Simulation summary

At the GGA-PBE level, SrCd2CO in P3m1 (at the lattice parameters of SrZn2CO) shows a calculated VBM–CBM gap of 0.0 eV.

At the GGA-PBEsol level, AlAs in Fm-3m (at the lattice parameters of SnAs) shows a calculated VBM–CBM gap of 0.0 eV. As measured, unstrained AlAs (cubic, F-43m) has a band gap of 2.16 eV (indirect).

According to GGA-PBEsol, a sheet of CuFeCl4 (+0.5% biaxial strain in its plane) has a magnetization M of 0.8 μB per atom.

At the r²SCAN level, LiMoS2 in R-3m shows a formation energy per atom of -0.9 eV atom⁻¹.

At the LDA level, AuInSTe in R3m shows a V/N of 27 A^3/atom.

According to HSE, InGa3S4 in P3m1 has a calculated minimum direct band gap of 1.986 eV.

At the GGA-PBEsol level, ScNbO4 in P-4m2 (external pressure of 3 GPa) shows a V/N of 10 A^3/atom.

At the Stillinger-Weber (force field) level, CdZn2Te3 in I-4m2 (remark: without LO-TO splitting) shows a highest-frequency Γ mode without LO–TO splitting of 270 1/cm.

At the GGA-PBEsol level, BaSnF4 in P21 (remark: doubtful: it includes the strain energy of another functional's geometry) shows a formation energy per atom of -3.1 eV atom⁻¹.

According to GGA-PBEsol, WMoO6 in Cmm2 (relaxed from Cmm2 form 1) (remark: doubtful) has an orientationally averaged electronic relative permittivity εr,∞ of 6.116 and an orientationally averaged refractive index in the long-wavelength limit of 2.473.

According to GGA-PBEsol, Rb2MnTe2 in Ibam has a maximum first-shell bond length around tellurium of 2.719 Å.

According to optB88-vdW, WReTe4 in Pm has a near-Fermi-level density of states (DOS, window half-width ≈ 0.4 eV) of 0.488 states/eV per atom.

According to WC, SrMgS2 in P4/mmm (remark: doubtful: it includes the strain energy of another functional's geometry) has a formation energy per atom of -1.7 eV atom⁻¹.

At the GFN1-xTB (tight binding) level, Si2GeSn in Pmm2 ([001] axis strained by +3%, remaining dimensions unchanged) shows a ΔE vs. the undeformed cell of 6.965 meV atom⁻¹ and a uniaxial stress (+ tensile, − compressive) of 2.973 GPa.

At the SevenNet-0 (machine-learned potential) level, SbAgF4 in R-3m (remark: without LO-TO splitting) shows a highest-frequency Γ mode without LO–TO splitting of 368 1/cm.

At the GGA-PBEsol level, Zn2GaAl3O8 in R-3m shows a minimum optical phonon frequency ω_min at the Γ point (imaginary modes negative) of 177.4 1/cm, an orientationally averaged electronic relative permittivity εr,∞ of 3.631, an orientationally averaged refractive index in the long-wavelength limit of 1.905 and a Δn (ne − no) of 0.030.

According to r²SCAN, MoReS2Se2 in P3m1 (external pressure of 4.5 GPa) has a near-Fermi-level density of states (DOS, window half-width ≈ 0.2 eV) of 0.406 states/eV per atom.

At the r²SCAN level, an atomically thin sheet of Mn2PAsS6 shows a magnetization M of 0.8 μB per atom.

At the GGA-PBE level, BiInS2Te in Imm2 (external pressure of 2 GPa) (remark: doubtful) shows an effective mass of electrons of 0.88 m_e.

According to r²SCAN, ScInN2 in P4/mmm (-1% [110] uniaxial strain) (remark: doubtful) has a reciprocal of the direction-averaged inverse hole effective mass of 0.525 m_e.

According to GGA-PBEsol, Ge2BiSbSe5 in R3m (ε_biax = +1% in the (0001) plane) (remark: doubtful: the gap is so narrow that the bands may be crossed or inverted) has a calculated minimum direct band gap of 0.230 eV.

At the GFN1-xTB (tight binding) level, SiGe7 in Amm2 (+2% [010] uniaxial strain) (remark: without LO-TO splitting) shows a highest-frequency Γ mode without LO–TO splitting of 311 1/cm.

At the GGA-PBEsol level, NiO in R-3m ([11-20] axis strained by +3%, remaining dimensions unchanged) shows a calculated VBM–CBM gap of 0.7 eV. As measured, unstrained NiO (R-3m) has a band gap of 3.5 eV (4 K, optical reflectivity).

At the PET-OMat-S (machine-learned potential) level, NbCo6Ge4Si2 in P-6m2 shows a minimum optical phonon frequency ω_min at the Γ point (imaginary modes negative) of -80.61 1/cm.